Simulation summary

[DFT (r2SCAN)] Dion–Jacobson layered perovskite CsLaNb₂O₇: elastic shear modulus = 46 GPa, Young's modulus E = 117 GPa
[DFT (r2SCAN)] K₂SnBi [Pbcm, no. 57]: E_f = -0.45 eV/atom
[DFT (r2SCAN)] TiNbPd [Pnma]: theoretical density = 8.23 g/cm3, E_hull (compound itself excluded from the hull) = 133 meV/atom, E_coh = 5.31 eV/atom, total density of states (TDOS) at EF = 0.86 per eV per atom
[r2SCAN+U] Fe8Ge3O16 [Cm]: net magnetic moment μ = 0.30 Bohr magnetons per atom
[DFT (r2SCAN)] hexagonal WO₃ [P6/mmm, no. 191]: B0 = 194 GPa [lab value: WO3 (P21/c): bulk modulus = 27 GPa]
[DFT (r2SCAN)] SmRh₂Ge₂ [I4/mmm, no. 139]: V/N = 17.8 A^3/atom
[DFT (r2SCAN)] Cr₂S₃ [Pnma, no. 62]: largest site-resolved magnetic moment = 2.76 Bohr magnetons, saturation magnetic polarisation Js = 0.00 T, min(E_non-FM) − EFM = -10 meV per magnetic atom [lab value: Cr2S3 (hexagonal): ordered moment = 2.1 μB (for Cr, neutron diffraction)]
[DFT (r2SCAN)] Li₃Sc₃Ni₂Pb₃ [P3m1, no. 156]: density-of-states ratio g(EF)/⟨g(E)⟩ (average taken on the emptier side) = 0.17, average electronic DOS on the emptier side of EF = 0.49 per eV per atom
[DFT (r2SCAN)] Co₄InSe₄ [Cmmm, no. 65]: largest site-resolved magnetic moment = 2.07 Bohr magnetons, saturation magnetic polarisation Js = 0.00 T, absolute value of the spin polarization at EF = 0.0 %, min(E_non-FM) − EFM = -28 meV per magnetic atom
[DFT (r2SCAN)] EuSO₄ [I4₁/amd, no. 141]: V/N = 14.0 A^3/atom
[DFT (r2SCAN)] YPtSi [Pnma, no. 62]: elastic shear modulus = 68 GPa, Young's modulus E = 176 GPa
[DFT (PBE)] half-Heusler TmPtSb (remark: 4f moments left out): net magnetic moment μ = 0.00 Bohr magnetons per atom
[r2SCAN+rVV10] Mg₂In₂Se₅ [C2, no. 5]: E_f = -1.00 eV/atom
[DFT (r2SCAN)] MgHAsO₄ [Pm, no. 6]: elastic shear modulus = 109 GPa, Young's modulus E = 262 GPa
[DFT (r2SCAN)] LiAg₂AlF₆ [Fm3̄m, no. 225]: theoretical density = 5.45 g/cm3, E_hull (compound itself excluded from the hull) = -12 meV/atom, E_coh = 4.30 eV/atom
[DFT (r2SCAN)] CaMnC [P4₂/nnm, no. 134]: largest site-resolved magnetic moment = 2.96 Bohr magnetons, saturation magnetic polarisation Js = 0.00 T, absolute value of the spin polarization at EF = 0.0 %, min(E_non-FM) − EFM = -130 meV per magnetic atom
[a Pourbaix diagram (r2SCAN, with tabulated energies of ions and oxides)] TlGaSe₂ [I4/mcm, no. 140]: worst-case fractional loss of atoms except O and H by dissolution or volatilisation at pH 1 for potentials from −0.7 to 0.7 V = 100 %, volume ratio of oxygen-containing solid products to the parent phase at its least stable potential between −0.7 and 0.7 V at pH 1 = 0.0, maximum aqueous decomposition free energy ΔG_pbx between −0.7 and 0.7 V at pH 1 = 0.76 eV/atom
[DFT (r2SCAN)] NaGeNbO5 [C2/c]: V/N = 12.8 A^3/atom [lab value: NaGeNbO5 (P21/c): volume = 12.87 Å³/atom (diffraction)]
[DFT (r2SCAN)] V₃AuN [Pm3̄m, no. 221]: theoretical density = 9.48 g/cm3, E_hull (compound itself excluded from the hull) = -13 meV/atom, E_coh = 5.17 eV/atom, total density of states (TDOS) at EF = 0.72 per eV per atom
[DFT (r2SCAN)] SrGdVO4 [I4mm]: theoretical density = 6.65 g/cm3, E_hull (compound itself excluded from the hull) = 24 meV/atom, E_coh = 6.29 eV/atom, total density of states (TDOS) at EF = 0.13 per eV per atom
[G₀W₀@r2SCAN] YAlF₆ [Fm3̄m, no. 225]: computed Eg,dir − Eg (G0W0, no excitonic effects) = 0.00 eV
[r2SCAN+D4] HfTaTeI7 [P2]: E_f = -0.73 eV/atom
[hybrid DFT (HSE06)] LuYWO6 [P-1]: computed Eg^dir = 4.23 eV
[DFT (PBE)] Cr₃B₄ [Immm, no. 71]: V/N = 8.0 A^3/atom [lab value: volume = 8.20 Å³/atom (diffraction)]
[DFT (PBE)] Cs₃Fe₄O₇(OH)·H₂O [P1, no. 1]: V/N = 15.8 A^3/atom
[DFT (r2SCAN)] MnPdAl [P6₃/mmc, no. 194]: largest site-resolved magnetic moment = 3.95 Bohr magnetons, saturation magnetic polarisation Js = 1.06 T, absolute value of the spin polarization at EF = 1 %, min(E_non-FM) − EFM = 29 meV per magnetic atom
[DFT (PBE)] Cs2CuVSe4 [Fddd]: net magnetic moment μ = 0.00 Bohr magnetons per atom
[r2SCAN+U] Cs₂CrO₃ [Cmce, no. 64]: net magnetic moment μ = 0.00 Bohr magnetons per atom
[r2SCAN with independent particles and G0W0's gap, where absorption reaches 1 per μm] Ba(NH₂)₂ [C2/m, no. 12], gap: G0W0, wavelength: 589, thickness: 500: absorption onset (α = 1 μm⁻¹) = 4.78 eV
[DFT (PBE)] BaLaDyMgSe₂S₃ [Cmc2₁, no. 36] (remark: 4f moments left out): net magnetic moment μ = 0.00 Bohr magnetons per atom
[DFT (r2SCAN)] CuCrF₆ [P2/c, no. 13], transition: Néel: magnetic energy difference E_disordered − E_ordered = 78 meV per spin, local magnetic moment size in the magnetically disordered state relative to the ordered state = 102 %, pressure change ΔP induced by magnetic disorder = 0.5 GPa
[hybrid DFT (HSE06)] BeGeN₂ [Pmc2₁, no. 26]: net magnetic moment μ = 0.00 Bohr magnetons per atom